First-principles data

Within PET-MAD-S 1.6+D3(BJ) (machine-learned potential), Sb2 Se1 Te2 (C2/m, monoclinic) is found to have an atomic volume of 31 Å3/atom. Experiment gives Sb2 Se1 Te2 (R-3m) a volume of 30.32 Å³/atom (302 K, diffraction).

Within PET-OMAD-S (machine-learned potential), substitutional In on the Zn site (In_{Zn}) in V1 Zn3 (Pm-3m, cubic) (1 of 24 replaced) is found to have a ΔE_sub of 0.4 eV.

Ca2N (R-3m) was studied in GGA-PBE, where its DOS within ~0.4 eV of EF equals 0.314 states/eV per atom.

Within SevenNet-l3i5 (machine-learned potential), Cd1 Mg1 O4 Zn2 (P3m1, trigonal) is found to have an atomic volume of 13 Å3/atom.

Within optB88-vdW, Nb1 O8 Ta1 Ti2 (Immm, orthorhombic) is found to have a formation energy of -3.3 eV per atom.

NaCl-type HoBi (0 0 1) (d_slab = 6.3 Å) was studied in GGA-PBE (remark: doubtful: the cells may be in different spin or electronic states, so their differences needn't come from the stated change), where its net magnetic moment μ equals 2.0 μB per atom.

Within GGA-PBEsol, substitutional C on the N site (C_{N}) in rock-salt TiN (1 of 16 replaced) is found to have a ΔE_sub of 1.9 eV.

Within LAK, Al10 Mo1 W1 (P312, trigonal) is found to have a DOS within ~0.4 eV of EF of 0.175 states/eV per atom.

Within DFT-LDA, a (110) thin film of Mo (≈9-Å-thick layer) is found to have an a of 3.115 Å, a cell length b of 4.406 Å, a mean NN distance of 2.613 Å and a geometric thickness (center to center of the outermost atoms) of 6.404 Å.

A (110) film of FePt (about 8 Å thick, with Mn for the outermost Fe) was studied in GGA-PBEsol, where its DOS within ~0.2 eV of EF equals 0.864 states/eV per atom, its spin polarization near the Fermi level equals -28.31 % and its largest single-site spin moment (m_max) equals 3.898 Bohr magnetons.

A nanosheet of Ge1 I2 La1 Y1 (R3m, rhombohedral) (layer number N = 1) was studied in DFT-LDA, where its cleaving energy equals 0.1 J/m2.

Within GGA-PBEsol, Al1 Ru1 Ti2 (1 1 0) (P4/mmm, tetragonal) (d_slab = 4.4 Å) is found to have a mean NN distance of 2.545 Å, a geometric slab thickness excluding atomic radii of 2.711 Å and a shortest interatomic distance d_min of 2.472 Å.

Within GGA-PBEsol, Co3NiPd4 (R-3m) is found to have a net magnetic moment μ of 1.0 μB per atom.

Ag2 Mg1 (C2/m, monoclinic) was studied in GGA-PBE, where its shortest interatomic distance d_min equals 2.877 Å.

A neutral O interstitial (O_{i}) in Ge1 Si1 Sn2 (R3m, rhombohedral) (28 atoms per supercell, pure elements as reference) was studied in SCAN (remark: doubtful: it includes the strain energy of another functional's geometry), where its E_f equals -3.3 eV.

Within r²SCAN, the neutral Si vacancy (V_{Si}) (site 5 of 5) in Ge5 Pb2 Si5 (P3m1, trigonal) (36 atoms per supercell, pure elements as reference) is found to have an E_f of -0.3 eV.

Substitutional Ta on the Mo site (Ta_{Mo}) (site 2 of 4) in Mo4 S3 Se5 (Cm, monoclinic) (1 of 8 replaced) was studied in r²SCAN+D3(BJ), where its a equals 25.86 Å, its cell length b equals 3.279 Å, its cell parameter along the c axis equals 5.671 Å, its mean dopant-site bond length (CN = 6) equals 2.524 Å and its volume change per atom equals 0.372 %.

Within rev-vdW-DF2, a nanosheet of Bi4 Ge1 Sn1 Te8 (C2/m, monoclinic) (layer number N = 1) is found to have a cleaving energy of 0.3 J/m2.

Ge substituting for N (next to 3 Al and 1 Ga) in GaAlNP (Pm) (1 in 8) was studied in GGA-PBEsol, where its ΔE_sub equals 2.1 eV.

Within GGA-PBE, Al substituting for Zn (site 3 of 3) in CdZn5 (P-6m2) (1 in 20) is found to have a DOS within ~0.4 eV of EF of 0.310 states/eV per atom.

Cu1 Ni1 (1 1 0) (C2/m, monoclinic) (d_slab = 7.1 Å) was studied in r²SCAN (remark: doubtful), where its work function Φ equals 4.2 eV.

Co2 Pd1 Pt1 (1 1 0) (Pmmm, orthorhombic) (d_slab = 8.7 Å) was studied in GGA-PBE, where its work function Φ equals 5.0 eV.

VS2 (P-3m1) was studied in PBE+D3(BJ), where its formation energy equals -1.0 eV per atom.

A nanosheet of S3 Se5 Sn4 (Cm, monoclinic) (layer number N = 1) was studied in PBE+D3(BJ), where its cleaving energy equals 0.4 J/m2.